Simulation summary

compound	symmetry	case	method	remark	result	experiment
SnAuCu	No. 107	-	SevenNet-0 (machine-learned potential)	-	softest optical mode frequency at q = 0 (negative if unstable) 72.51 cm⁻¹	-
orthorhombic InS	-	-	DFT-PBEsol	-	formation enthalpy -0.54 eV per atom	formation enthalpy = -138.1 kJ/mol (298.15 K)
PbHfSe3Te	No. 156	-	rVV10	-	softest optical mode frequency at q = 0 (negative if unstable) 16.40 cm⁻¹	-
Ga2Ru	No. 70	pressurized to 3 GPa	HSEsol	-	calculated direct gap E_g,dir 1.609 eV	-
LaKFr2I6	No. 225	-	DFT-HSE06	-	calculated band-gap energy 4.43 eV	-
V2Ta3TiN6	No. 155	-	DFT-PBEsol	-	elastic modulus C33 694.2 GPa; elastic modulus C44 179.0 GPa; ν_VRH 0.247; longitudinal sound speed in the polycrystalline material 7.407 km/s; speed of sound (shear waves, polycrystal) 4.295 km/s; Debye characteristic temperature from elastic data 667.7 K	-
Mg2GeO4	No. 74	-	r2SCAN+D3(BJ)-ATM	doubtful	direction-averaged hole mass m_h (harmonic mean) 3.234 m_0	-
Ir3Hf2Sc	No. 123	-	DFT-PBEsol	-	DOS near E_F (about ±0.2 eV) 0.597 states/eV per atom; direction-averaged Drude plasma frequency 5.122 eV; ab-plane unscreened plasma frequency 4.139 eV; ω_p ∥ c 6.667 eV; orientation-averaged ρλ product 10.90 10⁻¹⁶ Ω m²; bulk resistivity × MFP, basal plane 14.52 10⁻¹⁶ Ω m²	-
TiZrO4	No. 7	in the unit cell of HfZrO4	DFT (LDA)	-	calculated band-gap energy 2.68 eV	unstrained TiZrO4 (alloy, Pbcn): band gap = 3.65 eV (diffuse reflectance at room temperature)
CdSr2Si	No. 38	-	DFT-HSE06	-	formation enthalpy -0.31 eV per atom	-
1T-PdSe2	-	uniaxially strained by +2% along [0001]	DFT-r2SCAN	-	DOS near E_F (about ±0.2 eV) 0.369 states/eV per atom; mean magnitude of the group velocity on the Fermi surface 4.764 10⁵ m/s; strain energy per atom 0.743 meV atom⁻¹; axial stress under uniaxial loading (tensile positive) 0.491 GPa	-
WTa3Nb8	No. 12	-	TM	-	mean atomic volume 17.6 Å³ per atom	-